Relaxed structures from a DFT study of β-Ga2O3 (C2/m) with Re on 8.33% of the Ga sites (3.2×10²¹ cm⁻³); periodic array of neutral dopants, site beside 6 O, at the undoped r2SCAN lattice

They can include metastable forms, forms that only their symmetry keeps from distorting, and reference structures, such as a clean host or a free molecule. Many lattices were held, and may come from another functional.

A doped cell (11 Ga, 18 O and 1 Re atoms), relaxed in r2SCAN on the undoped crystal's lattice:
30
Lattice="-1.3886 0 5.6408 6.1282 4.5596 0.0024 -6.1282 4.5596 -0.0024" pbc="T T T"
O 2.015 3.04 0.325
O -4.118 4.541 0.326
O 2.01 6.098 0.328
Ga -2.2 1.563 1.036
Ga -2.2 4.516 1.036
Re -2.192 7.599 1.022
O -0.283 1.53 1.395
O -0.283 4.55 1.395
O -0.253 7.599 1.392
Ga 0.712 3.04 1.69
Ga -5.391 4.585 1.665
Ga 0.738 6.054 1.667
O -2.589 3.04 2.21
O 3.51 4.661 2.223
O -2.619 5.978 2.221
O -4.965 4.544 3.438
O 1.163 6.095 3.44
O 1.224 3.04 3.455
Ga -2.1 3.04 3.977
Ga 4.016 4.581 3.982
Ga -2.112 6.058 3.979
O -1.092 1.529 4.264
O -1.092 4.551 4.264
O -1.143 7.599 4.254
Ga 0.803 1.497 4.581
Ga 0.803 4.583 4.581
Ga 0.781 7.599 4.599
O -3.429 3.04 5.284
O 2.693 4.666 5.304
O -3.436 5.973 5.301

A doped cell (11 Ga, 18 O and 1 Re atoms, net moment 2.2 μB), relaxed in r2SCAN on the undoped crystal's lattice:
30
Lattice="-1.3886 0 5.6408 6.1282 4.5596 0.0024 -6.1282 4.5596 -0.0024" pbc="T T T"
O 1.995 3.04 0.336
O -4.108 4.547 0.327
O 2.021 6.092 0.329
Ga -2.192 1.567 1.031
Ga -2.192 4.512 1.031
Re -2.202 7.599 1
O -0.28 1.524 1.397
O -0.28 4.555 1.397
O -0.234 7.599 1.436
Ga 0.705 3.04 1.7
Ga -5.382 4.581 1.668
Ga 0.746 6.058 1.67
O -2.587 3.04 2.209
O 3.532 4.655 2.21
O -2.596 5.984 2.208
O -4.945 4.55 3.441
O 1.183 6.089 3.443
O 1.225 3.04 3.463
Ga -2.094 3.04 3.975
Ga 4.025 4.575 3.971
Ga -2.103 6.064 3.969
O -1.09 1.526 4.26
O -1.09 4.553 4.26
O -1.134 7.599 4.265
Ga 0.803 1.496 4.58
Ga 0.803 4.584 4.58
Ga 0.79 7.599 4.593
O -3.422 3.04 5.285
O 2.701 4.656 5.292
O -3.427 5.983 5.289
